DFT results

- rhombohedral Rh2Co5Ni(11-20) surface (space group R3m), t_film = 6.4 Å: PBEsol density of states within about 0.2 eV of the Fermi level 1.284 states/eV per atom, spin polarisation near the Fermi level -49.15 %, largest spin moment on one atom 1.973 μB
- rhombohedral CrRu2Sn (space group R-3m), Fe replacing Cr (Fe_Cr), 1 in every 8 substituted: PBEsol+DMFT largest lasting moment of a d shell in the paramagnet 2.813 μB, largest instantaneous moment of a d shell 3.149 μB
- tetragonal InSn3Se4(110) surface (space group P4/mmm), t_film = 5.9 Å: r²SCAN surface energy 0.13 J/m2
- monoclinic MgZn3S2TeSe (space group Pm): PBEsol mean distance from Te to its 4 nearest neighbours 2.644 Å, mean distance from Se to its 4 nearest neighbours 2.479 Å
- Ag3Al5 (space group Cm): PBEsol lowest optical phonon at the zone centre (negative if imaginary) 75.51 cm⁻¹
- W3Te4, (10-11) film, approximately 14 Å thick, with S on the outermost Te sites: HSE12s computed band gap 0.00 eV
- PdAu3In (space group Cmcm): PBEsol density of states within about 0.2 eV of the Fermi level 0.323 states/eV per atom, shear modulus (Hill average) 34.10 GPa, Young's modulus (Hill average) 95.40 GPa, Poisson's ratio (Hill average) 0.399, longitudinal speed of sound in a polycrystal 3.577 km/s, transverse speed of sound in a polycrystal 1.468 km/s
- tetragonal SrCoZnP(101) surface (space group P4/nmm), t_film = 7.0 Å: PBEsol mean distance to the nearest neighbour 2.427 Å, distance between the film's outermost nuclei 6.072 Å, shortest distance between two atoms 2.091 Å
- rhombohedral Sb3AsAg4Se8 (space group R-3m): r²SCAN density 6.709 g/cm³, mean distance to the nearest neighbour 2.826 Å, lattice constant a 8.102 Å, lattice constant c 19.64 Å, mean distance from Sb to its 6 nearest neighbours 2.880 Å, mean distance from As to its 6 nearest neighbours 2.788 Å
- trigonal RuIrPd (space group P3m1): PBEsol density of states within about 0.4 eV of the Fermi level 1.051 states/eV per atom
- orthorhombic SrCa2In2Ge (space group Cmcm): TASK density of states within about 0.4 eV of the Fermi level 0.337 states/eV per atom
- hexagonal Sr6CuAg5Zn6 (space group P-62m): r²SCAN density 5.771 g/cm³, mean distance to the nearest neighbour 2.913 Å, lattice constant a 7.579 Å, lattice constant c 8.796 Å, mean distance from Ag to its 9 nearest neighbours 3.099 Å, mean distance from Cu to its 9 nearest neighbours 2.800 Å
- monoclinic ZrTi4Ir (space group C2/m), Mo replacing Ti (Mo_Ti) (13-fold site), 1 in every 24 substituted: BEEF-vdW density of states within about 0.4 eV of the Fermi level 1.162 states/eV per atom
- BaMg2AgGa (space group I4mm), Sr substituting for Ba, 1 in 5: PBEsol density of states within about 0.4 eV of the Fermi level 0.687 states/eV per atom
- TiV2, (10-10) film, approximately 13 Å thick, with Ta on the outermost V sites: optB88-vdW work function 3.64 eV
- triclinic BaVSnF6 (space group P1), neutral F vacancy (Vac_F) (site 5 of 6), periodic cell with 27 atoms: vdW-DF2 computed widest gap near the Fermi level 0.415 eV, computed gap between filled and empty levels 0.000 eV
- tetragonal GaMoO4F (space group P4/nmm): SevenNet-l3i5+D3(BJ) (machine-learned potential) shear modulus (Hill average) 41.92 GPa, Young's modulus (Hill average) 109.5 GPa, elastic constant C11 191.8 GPa, elastic constant C12 71.94 GPa, elastic constant C13 54.25 GPa, elastic constant C33 126.1 GPa
- tetragonal TiPd4(110) surface (space group I4/m), t_film = 8.7 Å: EAM (force field) surface energy 1.75 J/m2
- tetragonal NbNiSi2(100) surface (space group P4/nmm), t_film = 3.5 Å: TM (remark: doubtful) density of states within about 0.2 eV of the Fermi level 0.600 states/eV per atom
- tetragonal Pd7In (space group I4/mmm): r²SCAN volume 15.4 Å³/atom
- tetragonal VNi2Ga (space group I4/mmm): PET-OMat-S (machine-learned potential) (remark: doubtful: it relaxed to a cell whose proportions differ from the given one's by over 8%) volume 12.1 Å³/atom; vs experiment: VNi2Ga (Fm-3m): volume 12.23 Å³/atom (diffraction)
- Y2RhAl4Ge2 (space group I4/mmm), (100) surface, 8.3 Å film: HISS computed band gap 0.00 eV
- orthorhombic Cs2Pt3Te4 (space group Fmmm), neutral Cs vacancy (V_Cs), 36-atom cell, μ_i = μ_i(pure element): r2SCAN+D3(BJ)-ATM (remark: doubtful: it includes the strain energy of another functional's geometry) defect formation energy 2.78 eV
- Ta2Ru5As (space group Pbam), (100) surface, 10.8 Å film: HSE06 density of states within about 0.2 eV of the Fermi level 0.376 states/eV per atom